When B2 TiRu in Pm-3m (at 6 GPa) is calculated with PBE (remark: without LO-TO splitting), the top optical phonon is 232 cm-1.
We ran PET-OMat-S (machine-learned potential) on ordered Mg0.25Zn0.75S in P3m1 ((0001)-plane biaxial strain: -0.75%) (remark: without LO-TO splitting) and found that its top optical phonon is 385 cm-1.
When rutile GeO2 in P42/mnm (+1.6% uniaxial strain along [100]) is calculated with WC (remark: without LO-TO splitting), the top optical phonon is 803 cm-1. When unstrained GeO2 (rutile, P42/mnm) is measured, the highest zone-centre phonon is 870 cm⁻¹ (single crystal, nonpolarized backscattering Raman).
We ran PBE on ordered CuAl0.5Ga0.5O2 in P-3m1 (remark: without LO-TO splitting) and found that its top optical phonon is 746 cm-1.
When ordered InP0.4As0.6 in R3m is calculated with GFN1-xTB (tight binding) (remark: without LO-TO splitting), the top optical phonon is 342 cm-1.
When zincblende manganese mononitride in F-43m is calculated with PET-OMat-S (machine-learned potential) (remark: without LO-TO splitting), the top optical phonon is 550 cm-1.
When Al3P2As in Imm2 is calculated with GFN1-xTB (tight binding) (remark: without LO-TO splitting), the top optical phonon is 402 cm-1.
We ran GFN1-xTB (tight binding) on ReMo3S8 in P-6m2 (remark: doubtful: it relaxed to a cell whose proportions differ from the given one's by over 8%; without LO-TO splitting) and found that its top optical phonon is 403 cm-1.